Crystal; Space group; Case; Functional; Calculated E_gap [eV]; experimental value
magnesium telluride; P42/mnm; 0.5 GPa; sX-LDA; 2.71; MgTe (phase not stated) at ambient pressure: band gap = 3.6 eV
Ga2In2PSb3; Cm; 4.5 GPa; HSE06 hybrid DFT; 1.09; -
In2CdSiN4; I-42m; 10 GPa; r2SCAN meta-GGA; 1.00; -
RhPb2; Fm-3m; -; LDA (VWN); 0.00; RhPb2 (C16, I4/mcm): band gap = 0 eV (a metal, no gap)
Al3Ag; Pmmn; -; HSE06 hybrid DFT; 0.00; -
HfLu2O5; C2/c; -; HSE06 hybrid DFT; 6.24; -
silicon phosphide; C2/m; +3% [010] uniaxial strain; LC-ωPBE; 5.56; unstrained SiP (Cmc21): band gap = 1.71 eV
AgCoSc2; P4/mmm; 3 GPa; DFT-LDA; 0.00; -
ThLi2GeSeS3; Pm; -; DD-r2SCANH; 2.18; -
InSb2Te; P-1; -0.5% biaxial strain parallel to (010); DFT (PBEsol); 0.00; -
AgCuMgSnTe4; I-4; +2% uniaxial strain along [001]; DFT-LDA; 0.00; -
IrRu2Sc3; P4/mmm; lattice parameters set to Sc3Ru2Ni values; DFT-LDA; 0.00; -
AlIn3P4; I-42m; -; LDA (VWN); 0.96; AlIn3P4 (alloy, P63mc): band gap = 2.05 eV (nanostructure, 300 K, cathodoluminescence)
Zn7Sb; P-6m2; -; r2SCAN meta-GGA; 0.00; -
PbHg4SeTe4; R3m; on the lattice of CdHg4SeTe4; DFT (PBEsol); 0.00; -
RbAuICl; R3m; -; HSE06 hybrid DFT; 4.32; -